Computed values

Q: What does HSE06@PBE give for the (11-20) face of Pb2SSe (No. 166) (8.6 Å thick layer)?
A: The calculated energy gap is 1.86 eV.
As measured, bulk PbS0.5Se0.5 (alloy, Fm-3m) has a band gap of 0.33 eV (300 K).